Computed values

HSE06 predicts that GaZnLuO$_{4}$ [R3m] has a calculated least direct gap of 4.09 eV and a density of 7.38 g/cm³. GW (G0W0@r²SCAN) predicts that Al$_{2}$HgTe$_{4}$ [I$\bar{4}$] (start: r²SCAN) has a calculated band gap of 2.30 eV. r²SCAN gives Sn$_{2}$VScLi$_{2}$ [P$\bar{3}$m1] a shear modulus of 50 GPa and a Young's modulus of 119 GPa. r²SCAN predicts that NaRb$_{2}$SbF$_{6}$ [Fm$\bar{3}$m] has a net moment of 0.00 μB per atom. r²SCAN gives SnAlPtEu [Cmc2$_{1}$] a calculated band gap of 0.00 eV. Measurements on Si0.5Ge0.5 (alloy, amorphous) find an optical gap of 1.43 eV (film, hydrogenated a-Si,Ge:H, about 50 at.% Ge, magnetron sputtered, Tauc plot). HSE06 gives wurtzite GeSi [P6$_{3}$mc] a calculated band gap of 0.97 eV. r²SCAN predicts that MgWMoO7 [R3m] has a volume of 21.0 Å³ per atom. PBEsol gives vanadium monoantimonide (VSb) [Cmcm] a net moment of 0.00 μB per atom. PBEsol predicts that K2BaSiO4 [I4/mcm] (compare: mixture) has a volume in PBEsol of 16.37 Å³ per atom and a formation energy in PBEsol of -2.463 eV per atom. r²SCAN gives Li2WSiO6 [R3] a shear modulus of 140.4 GPa and a Young's modulus of 336 GPa. HSE06+D3 gives SnP$_{2}$SeS$_{5}$ [P1] a calculated band gap of 2.04 eV. r²SCAN gives Th$_{2}$BaPN$_{5}$ [I4/mcm] a calculated band gap of 1.75 eV. r²SCAN gives ZnCsH$_{3}$ [P6$_{3}$/mmc] a density of 3.45 g/cm³, an energy above competing phases of 84 meV/atom and a cohesive energy of 1.99 eV/atom. r²SCAN+rVV10 gives Ta$_{4}$PdCo$_{2}$Se$_{12}$ [C2/m] a net moment of 0.00 μB per atom. r²SCAN gives calcium nitride fluoride (Ca$_{2}$NF) [R$\bar{3}$m] a volume of 15.3 Å³ per atom. PBE gives YRb$_{3}$H$_{6}$ [P2$_{1}$/c] an energy of formation of -0.25 eV per atom. r²SCAN predicts that In$_{3}$La [Pm$\bar{3}$m] has a bulk modulus of 55 GPa. r²SCAN+rVV10 predicts that GaCsF$_{3}$ [Fm$\bar{3}$m] has a density of 4.93 g/cm³, an energy above competing phases of 86 meV/atom and a cohesive energy of 4.10 eV/atom. Experimentally, Na4SiO4 (P-1) has a volume of 12.71 Å³/atom (diffraction). r²SCAN predicts that tetrasodium silicate (Na$_{4}$SiO$_{4}$) [Fddd] has a volume of 13.0 Å³ per atom. r²SCAN predicts that RhNiCr [Cmmm] (spin-paired calculation) has a density of 9.90 g/cm³, a cohesive energy of 4.41 eV/atom and a states at Fermi level of 1.052 per eV per atom. r²SCAN gives RhMn$_{4}$ [I4/m] an energy of formation of -0.24 eV per atom. vdW-DF-cx gives PtLiCsSe$_{3}$ [P6$_{3}$/mmc] a density of 5.83 g/cm³ and an energy above competing phases of 208 meV/atom. r²SCAN predicts that Ni$_{3}$Mg$_{2}$O$_{8}$ [C2/m] (spin-paired calculation) has a volume of 9.6 Å³ per atom. r²SCAN predicts that SnMgY [P6$_{3}$/mmc] has an energy of formation of -0.57 eV per atom.